{"compound": "InAsO4", "space_group": "I-4, #82", "method": "r²SCAN+rVV10", "volume [Å³/atom]": 17.3}
{"compound": "NbKB2O6", "space_group": "Cc, #9", "method": "r²SCAN+rVV10", "volume [Å³/atom]": 12.9}
{"compound": "K5H(CN2)2", "space_group": "P4/ncc, #130", "method": "r2SCAN", "volume [Å³/atom]": 18.8, "experiment": "volume 19.01 Å³/atom (293 K, diffraction)"}
{"compound": "radium gallium nitride Ra3Ga2N4", "space_group": "Pnna, #52", "method": "r2SCAN", "volume [Å³/atom]": 19.5}
{"compound": "lead thorium oxide Pb2Th5O12", "space_group": "I4/mmm, #139", "method": "rev-vdW-DF2", "volume [Å³/atom]": 15.9}
{"compound": "magnesium thallium antimonide MgTlSb", "space_group": "P-62m, #189", "method": "r2SCAN", "volume [Å³/atom]": 28.4}
{"compound": "intermetallic Ti2TaCuCd", "space_group": "I4mm, #107", "method": "r2SCAN", "volume [Å³/atom]": 16.7}
{"compound": "Y2PoS", "space_group": "R-3m, #166", "method": "r²SCAN+rVV10", "volume [Å³/atom]": 25.7}